V$_{3}$Al (Fm$\bar{3}$m) (element: N) was studied in r2SCAN meta-GGA, where its average binding energy of interstitial N equals 2.08 eV per atom, its volume expansion upon N insertion equals 3.6 %, its ΔE vs. competing phases (N-filled host) equals 142 meV/atom, its magnitude of the volume change per added N atom equals 2.0 Å^3 and its average binding energy of inserted N equals 2.08 eV. Li$_{2}$MoO$_{4}$ (I$\bar{4}$2m) was studied in r2SCAN meta-GGA, where its atomic volume equals 13.3 Å3/atom. In experiments on Li2MoO4 (R-3), the volume is 13.49 Å³/atom (150 K, diffraction). CsTl$_{2}$SbF$_{6}$ (R3) was studied in HSE06 hybrid DFT, where its theoretical minimum direct band gap equals 5.15 eV. Ca$_{2}$LaNbO$_{6}$ (P2$_{1}$) (temperature: 300) was studied in Boltzmann equation in PET-MAD, on a structure that the potential relaxed and DFT didn't, where its direction-averaged lattice thermal conductivity at 300 K from the phonon BTE with a machine-learning interatomic potential equals 1.69 W/(m K), its largest principal value of the lattice thermal conductivity tensor at 300 K (machine learning interatomic potential, phonon BTE) equals 1.94 W/(m K), its phonon thermal conductivity κ$_{ph}$ in the direction where it is lowest, from the Boltzmann equation with an ML potential at 300 K equals 1.45 W/(m K), its κ$_{L}$ anisotropy (max/min) at 300 K from the phonon BTE with an ML potential equals 1.34, its average lattice thermal conductivity without isotope scattering at 300 K from the Boltzmann transport equation with a machine-learned interatomic potential equals 1.69 W/(m K) and its MLIP-predicted mean relative line width of the phonon modes at 300 K from the Peierls-Boltzmann equation equals 4.6 %. Ba$_{2}$BN$_{2}$Br (R$\bar{3}$m) was studied in r2SCAN meta-GGA, where its magnetization M equals 0.00 μB per atom. WMoO$_{6}$ (Pc) (no spin) was studied in r2SCAN meta-GGA, where its enthalpy of formation equals -2.18 eV per atom. Within r2SCAN meta-GGA, K$_{2}$NiSb$_{2}$ (Cmcm) is found to have an atomic volume of 31.2 Å3/atom. La$_{8}$(CN$_{2}$)$_{11}$I$_{2}$ (Imm2) was studied in r²SCAN+rVV10, where its magnetization M equals 0.00 μB per atom.